Calculated properties

compound	symmetry	case	theory	remark	highest Γ-point phonon frequency [cm-1]	experiment
CoCu3	Pm-3m	-	EAM (force field)	without LO-TO splitting	289	-
HfZr3N4	Pm-3m	-	MACE-MPA-0 (machine-learned potential)	without LO-TO splitting	452	-
PdAl2	Fm-3m	-	GGA-PBE	without LO-TO splitting	270	-
AuInO2	R-3m	-	MACE-MPA-0 (machine-learned potential)	without LO-TO splitting	532	-
zinc blende ZnO	-	ε = +1.6% along [111], all other strain components zero	PET-MAD-S 1.6+D3(BJ) (machine-learned potential)	without LO-TO splitting	387	unstrained ZnO (P63mc): highest zone-centre phonon 551.7 cm⁻¹ (single crystal, 10 K, inelastic neutron scattering)
GeCO4	F-43m	-	r2SCAN meta-GGA	without LO-TO splitting	1268	-
BP	P-6m2	-	DFT-LDA	without LO-TO splitting	998	BP (zinc blende, F-43m): highest zone-centre phonon 794 cm⁻¹ (300 K, Raman scattering)
MgZnP2C2	Pmm2	-	PET-OMAD-S (machine-learned potential)	without LO-TO splitting	1191	-
ZrGeSi2O8	C2	-	rigid-ion Morse (force field)	without LO-TO splitting	1051	-
AgNiAl2	R3m	-	PET-OMat-S (machine-learned potential)	without LO-TO splitting	346	-
BN	-	sheet, +0.8% biaxial strain in its plane	GGA-PBEsol	without LO-TO splitting	1322	-
WMoO6	P4mm	+1.5% biaxial (001) strain at constant perpendicular cell length	GGA-PBE	without LO-TO splitting	929	-
GaAl5N3P3	P3m1	-	MACE-MPA-0 (machine-learned potential)	without LO-TO splitting	714	-
Na2AlBC2	P-6m2	-	GGA-PBEsol	without LO-TO splitting	955	-
Al4P3N	P-43m	-	GGA-PBE	without LO-TO splitting	496	-
NaLaBiI	P4/mmm	-	PET-OMat-S (machine-learned potential)	without LO-TO splitting	118	-
1T-TaSe2	P-3m1	-2.25% biaxial strain in the (0001) plane, other dimensions held	PBE+D3(BJ)	without LO-TO splitting	278	-
LiTaO3	Cmcm	under biaxial strain of -1% in the (100) plane	PET-OMAD-S (machine-learned potential)	without LO-TO splitting	890	-
K2Ag8Te3Se3	Pmm2	-	MACE-MPA-0 (machine-learned potential)	without LO-TO splitting	139	-
K2PbBr6	P4/mnc	-	PET-MAD-S 1.6 (machine-learned potential)	without LO-TO splitting	175	-
LiCoOSe	R3m	at 3 GPa	PET-OMat-S (machine-learned potential)	without LO-TO splitting	420	-
rhombohedral perovskite LaAlO3	-	ε = +2.4% along [1-100], all other strain components zero	DFT-LDA	without LO-TO splitting	747	-
Ba2OTe	R-3m	-	GGA-PBE	without LO-TO splitting	212	-
CoNiCu	Imm2	-	EAM (force field)	without LO-TO splitting	266	-
Ba2AgSb	Fm-3m	strained +1.12% in shear between [110] and [001]	revPBE+D3(BJ)	without LO-TO splitting	107	-
SnC7	P-43m	-	PET-OMAD-S+D3(BJ) (machine-learned potential)	without LO-TO splitting	1139	-
SrMgSe2	R-3m	under biaxial strain of -0.75% in the (0001) plane	PBEsol+D3	without LO-TO splitting	269	-
BaCaLaAsO6	F-43m	-	MACE-MPA-0 (machine-learned potential)	without LO-TO splitting	731	-
CdZnSe2	R3m	-	GGA-PBEsol	without LO-TO splitting	210	-
CoCu3Al5	P2/m	-	SevenNet-0 (machine-learned potential)	without LO-TO splitting	391	-
B1 InN	-	in the unit cell of ScN	MACE-MPA-0 (machine-learned potential)	without LO-TO splitting	348	InN (F-43m): highest zone-centre phonon 457 cm⁻¹ (film, Raman scattering)
beta-tin Si	I4_1/amd	-	GGA-PBEsol	without LO-TO splitting	342	Si (diamond, Fd-3m): highest zone-centre phonon 15.56 THz (Raman spectroscopy)